Computed values

We ran HSE06 on CsBr₂Cl (P2/m) and found that its theoretical band gap is 3.10 eV.
When lithium gallium germanide (Li₄GaGe₃) (P4/mmm) is calculated with anisotropic Eliashberg theory in PBEsol, the superconducting temperature by anisotropic Eliashberg theory is 3.3 K.
We ran r2SCAN+rVV10 on calcium yttrium telluride (CaYTe₂) (P4/mmm) and found that its volume is 30.0 Å³/atom.
When titanium ruthenium boride (TiRuB) (P6̄2m) is calculated with PET-OMAD, Reuss's bound at 300 K (on a structure that the potential relaxed and DFT didn't), the Reuss bulk modulus at 300 K by a learned potential is 224 GPa.
We ran r²SCAN on barium iron niobium oxide (Ba₂FeNbO₆) (P4/mmm) and found that its density-of-states mass of the electrons is 1.37 mₑ, its electron mass in the lightest direction is 0.32 mₑ, its electrons' distance to the next band at their edge is 1.02 eV, its density-of-states mass of the holes is 2.85 mₑ, its hole mass in the lightest direction is 0.47 mₑ and its holes' distance to the next band at their edge is 1.00 eV.
When Rb3Cu3Sb2 (R-3m) is calculated with HSE06, the theoretical least direct gap is 1.88 eV, the density is 4.45 g/cm³ and the energy above competing phases is 1 meV/atom.
We ran r²SCAN on Na3VO4 (P-421c) (remark: without LO-TO splitting) and found that its highest zone-center phonon is 908 cm-1.
When LiCs₂PS₄ (C2/c) (temperature: 300) is calculated with Boltzmann equation in PBEsol, the mean lattice thermal conductivity at 300 K by the Boltzmann equation in PBEsol is 0.51 W/(m K), the lattice thermal conductivity in its worst direction at 300 K by the Boltzmann equation in PBEsol is 0.37 W/(m K), the ratio of the best direction's lattice thermal conductivity to the worst's at 300 K by the Boltzmann equation in PBEsol is 1.77, the mean width of the phonons, as a share of their frequency, at 300 K by the Boltzmann equation in PBEsol is 5.9 % and the share of the lattice thermal conductivity that is tunnelling between modes at 300 K by the Boltzmann equation in PBEsol is 22 %.
We ran r²SCAN on Sc2Zr4NbIr3 (P4/mbm) and found that its volume is 20.6 Å³/atom.
When barium lanthanum gallium oxide (Ba₂LaGaO₅) (Ima2) is calculated with r²SCAN, the magnetic moment is 0.00 μB/atom.
When lithium scandium zinc phosphide (LiScZnP₂) (P3m1) is calculated with r²SCAN, the static dielectric constant is 25.5.
When chromium phosphide (CrP₂) (C2/c) is calculated with r²SCAN, the density is 4.15 g/cm³, the energy above competing phases is 168 meV/atom, the cohesive energy is 3.68 eV/atom and the states at Fermi level is 0.21 per eV per atom.
When Ta2NbSe2 (I4/mmm) is calculated with vdW-DF3-opt2, the volume is 19.4 Å³/atom.
When BiAgSCl₂ (Cmcm) is calculated with HSE06, the theoretical band gap is 1.97 eV.
We ran the learned potential PET-MAD, at its own relaxed structure and not DFT's on potassium tin oxide (KSnO₂) (R3̄m) and found that its volume, as a learned potential alone relaxes it is 15.87 Å³ per atom, its formation energy, as a learned potential alone relaxes it is -1.454 eV per atom and its energy above rivals, as a learned potential alone relaxes it is 286 meV per atom.
We ran HSE06 on CsCeIO6 (P312) and found that its theoretical band gap is 3.59 eV.
When mercury platinum telluride (HgPt₂Te₄) (Fd3̄m) is calculated with r2SCAN+rVV10, the density is 9.37 g/cm³, the cohesive energy is 3.54 eV/atom and the states at Fermi level is 0.438 per eV per atom.
When Hg₃Ca₅O₄Br₈ (Pm) is calculated with r2SCAN+rVV10, the theoretical least direct gap is 3.00 eV.
When lithium manganese arsenide (LiMnAs) (P4/nmm) is calculated with r2SCAN+rVV10, the density is 4.43 g/cm³ and the cohesive energy is 3.41 eV/atom. Experimentally, it has a density of 4.02 g/cm³ (LiMnP type, measured density).
We ran r²SCAN on MoSi2-type FeAl2 (I4/mmm) and found that its volume is 12.7 Å³/atom.
We ran r2SCAN+rVV10 on tin chloride (SnCl₂) (Fm3̄m) and found that its volume is 27.0 Å³/atom. As measured, SnCl2 (Pnma) has a volume of 26.49 Å³/atom (diffraction).
When cesium lithium yttrium chloride (Cs₂LiYCl₆) (P3̄m1) is calculated with r2SCAN+rVV10, the static dielectric constant is 7.5.
We ran r²SCAN on TiC (P63/mmc) and found that its formation energy is -0.83 eV/atom. In the lab, TiC (Fm-3m) shows a formation enthalpy of -184.1 kJ/mol (298.15 K, oxygen bomb calorimetry).
When sodium barium copper oxide (NaBaCuO₃) (P2/m) is calculated with r2SCAN+rVV10, the formation energy is -1.72 eV/atom.